Calculated properties

At the PET-MAD-S 1.6 (machine-learned potential) level, In2NAs (space group #115) shows a bulk elastic modulus of 86 GPa.
At the PBE level, ZrOS (zirconium oxide sulfide) (space group #198) shows a bulk elastic modulus of 131 GPa.
At the PET-MAD-S 1.6 (machine-learned potential) level, Ge5CSi10 (space group #1) shows a bulk elastic modulus of 90 GPa.
According to PBE+D3(BJ), zinc-blende cadmium monoxide has a bulk elastic modulus of 98 GPa. When CdO (Fm-3m) is measured, the bulk modulus is 140 GPa.
According to PET-OMat-S (machine-learned potential), Ga5PSb4 (space group R3m) has a bulk elastic modulus of 48 GPa.
According to rev-vdW-DF2, ordered W0.5Mo0.5Te2 (space group #187) has a bulk elastic modulus of 39 GPa.
At the GFN1-xTB (tight binding) level, 4H-germanium shows a bulk elastic modulus of 70 GPa. In experiments on Ge (4-coordinated, Fd-3m), the bulk modulus is 75 GPa.
According to SevenNet-0 (machine-learned potential), W3PtSi5 (space group #44) has a bulk elastic modulus of 198 GPa.
According to PET-MAD-S 1.6 (machine-learned potential), Zr2NbV2Re (space group C2/m) has a bulk elastic modulus of 138 GPa.
At the MACE-MPA-0 (machine-learned potential) level, AlSb (aluminium antimonide) (space group #205) shows a bulk elastic modulus of 49 GPa. Experimentally, AlSb (F-43m) has a bulk modulus of 58.1 GPa.
According to MACE-MPA-0 (machine-learned potential), L12 MnPt3 (space group #221) has a bulk elastic modulus of 241 GPa.
At the LDA level, B2 TiZn (space group #221) shows a bulk elastic modulus of 139 GPa.
According to PET-OMat-S (machine-learned potential), PdAl2Ge2 (space group P-3m1) has a bulk elastic modulus of 77 GPa.
According to PET-OMAD-S (machine-learned potential), In3Al2As2Sb3 (space group R3m) has a bulk elastic modulus of 49 GPa.
At the PBEsol+D3(BJ) level, fluorite-type strontium difluoride shows a bulk elastic modulus of 84 GPa. When it is measured, the bulk modulus is 69.9 GPa (300 K, from single-crystal elastic constants).
According to PET-OMat-S (machine-learned potential), LiOs2AgO6 (space group #155) has a bulk elastic modulus of 177 GPa.
At the MACE-MPA-0 (machine-learned potential) level, FeCr3S8 (space group #148) shows a bulk elastic modulus of 90 GPa.
According to PET-OMat-S (machine-learned potential), CoTaSi2 (space group #47) has a bulk elastic modulus of 176 GPa.
According to PBEsol, rock-salt TaC (space group Fm-3m) has a bulk elastic modulus of 346 GPa. Measurements on it find a bulk modulus of 330 GPa.
According to PET-OMat-S (machine-learned potential), HfW2TaSi4 (space group #6) has a bulk elastic modulus of 196 GPa.
According to PET-OMat-S+D3(BJ) (machine-learned potential), GaInAl2N4 (space group P4/mmm) has a bulk elastic modulus of 198 GPa.
At the PET-OMAD-S (machine-learned potential) level, CSi2N4 (space group #11) shows a bulk elastic modulus of 261 GPa.
According to LDA, HfSSe (space group #11) has a bulk elastic modulus of 45 GPa.
According to PBE, Au (gold) (space group #229) has a bulk elastic modulus of 145 GPa. In the lab, Au (fcc, Fm-3m) shows a bulk modulus of 167 GPa (ultrasonic).